First-principles data

ordered Zr0.5Ti0.5VN2 [R3m] was studied in r²SCAN, where its E_f equals -1.49 eV/atom.

orthorhombic PtSi [Pnma] was studied in PBEsol, where its E_f equals -0.73 eV/atom. In experiments on it, the formation enthalpy is -0.62 eV/atom (298.15 K).

Within r²SCAN, Al2 Nb1 Ni1 [P4/mmm] is found to have an E_f of -0.54 eV/atom.

UBi2O6 [P-3m1] was studied in SOGGA (remark: doubtful: it includes the strain energy of another functional's geometry), where its E_f equals -2.09 eV/atom.

Within r2SCAN+rVV10, SrAuP [P-6m2] (remark: doubtful: it includes the strain energy of another functional's geometry) is found to have an E_f of -1.03 eV/atom.

Within PBEsol, Ir2 Te2 Y7 [Imm2] is found to have an E_f of -0.93 eV/atom.

Within HSE06, Co3 Si4 Zr2 [Cmce] (remark: doubtful: it includes the strain energy of another functional's geometry) is found to have an E_f of -0.66 eV/atom.

Within PBEsol, Hf4 P1 Si1 [P4/mcc] is found to have an E_f of -0.94 eV/atom.

NaRuO3 [C2/m] was studied in r²SCAN, where its E_f equals -1.33 eV/atom.

La1 Si4 Y3 [Amm2] was studied in r²SCAN, where its E_f equals -0.84 eV/atom.

ordered ScAs0.375P0.125Sb0.5 [I4/mmm] was studied in PBEsol, where its E_f equals -1.14 eV/atom.

ordered RhIn0.2Al0.8 [P4/mmm] was studied in r²SCAN, where its E_f equals -1.03 eV/atom.

ScGaAl [Pnma] was studied in PET-MAD-S 1.6 (machine-learned potential), where its E_f equals -0.60 eV/atom.

As2 Pd8 Pt1 [C2/m] was studied in PBEsol, where its E_f equals -0.24 eV/atom.

Within LAK, a two-dimensional structure of Br2 Cl1 Cr1 [C2/m] (1-layer slab) (remark: doubtful: it includes the strain energy of another functional's geometry) is found to have an E_f of -1.34 eV/atom.

Within PBEsol, Ta2RuCo5 [Cmmm] is found to have an E_f of -0.25 eV/atom.

Pu1 Rh9 Ta2 [P-3m1] was studied in MS-PBEl (remark: doubtful: it includes the strain energy of another functional's geometry), where its E_f equals -0.58 eV/atom.

Within r²SCAN, Al3 Co3 Ga1 [R-3m] is found to have an E_f of -0.39 eV/atom.

Ir1 La1 Zn1 [P-62m] was studied in PBEsol, where its E_f equals -0.57 eV/atom.

Cu3 La3 Ni1 [C2/m] was studied in SOGGA (remark: doubtful: it includes the strain energy of another functional's geometry), where its E_f equals -0.13 eV/atom.

Within HSE06+D3(BJ), Mo2WZrS6Te2 [Cm] (remark: doubtful: it includes the strain energy of another functional's geometry) is found to have an E_f of -0.91 eV/atom.

ordered CsCuCdSe1.5S0.5 [Cm] was studied in r²SCAN, where its E_f equals -0.85 eV/atom.

Ti2Si [I4/mcm] was studied in r²SCAN, where its E_f equals -0.73 eV/atom.

Within optPBE-vdW, Al1 In1 S3 [C2/m] is found to have an E_f of -0.90 eV/atom.

F1 Nb1 O7 Sb1 Ta1 [Amm2] was studied in r²SCAN, where its E_f equals -2.64 eV/atom.

Within r²SCAN, Fr1 O4 Rb1 [C2/m] is found to have an E_f of -0.78 eV/atom.

Within MACE-MPA-0 (machine-learned potential), Mo4 W5 [I4/mmm] is found to have an E_f of 0.00 eV/atom.

Within N12, Ba4HfSnRu2O12 [R-3m] (remark: doubtful: it includes the strain energy of another functional's geometry) is found to have an E_f of -2.22 eV/atom.

Within r²SCAN, S1 Sb1 Sc2 [R-3m] is found to have an E_f of -1.58 eV/atom.

Within PET-OMat-S (machine-learned potential), ZrTi3V8N4 [I4mm] is found to have an E_f of -0.88 eV/atom.

IrNiCu5 [Cm] was studied in LDA (remark: doubtful: it includes the strain energy of another functional's geometry), where its E_f equals 0.09 eV/atom.

Within r²SCAN, Ge1 Pd1 Zr1 [Pnma] is found to have an E_f of -0.96 eV/atom.